Simulation summary

PBEsol run on Ge₄Pb₇Si (P3m1) finished: atomic volume = 31.9 A^3/atom
rVV10 run on Re3S2SeTe3 (Cm), at 6 GPa finished: theoretical energy gap = 0.00 eV
MEAM (force field) run on NiV (P2₁/m), under uniaxial strain of -0.8% in the [010] direction (remark: without LO-TO splitting) finished: ω_max(Γ) = 352 cm-1
r²SCAN+SOC run on La4Sc (I4/m) finished: heat of formation = 0.03 eV per atom
PBEsol run on Mg₂N₂Zr (P3̄m1) finished: atomic volume = 13.5 A^3/atom
HSE06 run on HfSi₂W (P2₁/m) finished: atomic volume = 15.5 A^3/atom
r2SCAN run on In₂MgSe₂Te₂ (C2) finished: average ε∞ = 6.647, orientationally averaged refractive index in the long-wavelength limit = 2.578
r2SCAN run on C₂MoSiTi₂ (P6̄m2) finished: heat of formation = -0.74 eV per atom
HSE06 run on AgAuSrSnCl6 (R3) finished: theoretical energy gap = 3.70 eV
PBEsol run on AlCaRhSi₂ (I4̄m2) finished: K0 = 115 GPa
LDA run on Cs2NaInCl6 (Fm-3m) finished: average ε∞ = 2.990, orientationally averaged refractive index in the long-wavelength limit = 1.729, birefringence (ne − no) = 0.000
GFN1-xTB (tight binding) run on cubic AlAs, under uniaxial strain of -3% in the [110] direction finished: atomic volume = 21.4 A^3/atom; vs experimental value: unstrained AlAs (F-43m): volume = 22.67 Å³/atom (diffraction)
HSE06 run on As₅B₂GaIn₂ (Cm) finished: direction-averaged hole mass mh (harmonic mean) = 0.147 m_e, ΔH_mix relative to GaB₄As₅ (Cm) and GaIn₄As₅ (Cm) = 189.3 meV atom⁻¹
PET-OMat-S (machine-learned potential) run on TaNi6Sn (P4/mmm), -2% biaxial strain in the (110) plane (remark: without LO-TO splitting) finished: ω_max(Γ) = 266 cm-1
PBEsol run on CsGeSb (P3m1) (remark: doubtful) finished: average ε∞ = 21.55, orientationally averaged refractive index in the long-wavelength limit = 4.643
LAK run on Ta₂Ti₃W (Amm2) (remark: doubtful: it includes the strain energy of another functional's geometry) finished: heat of formation = 0.08 eV per atom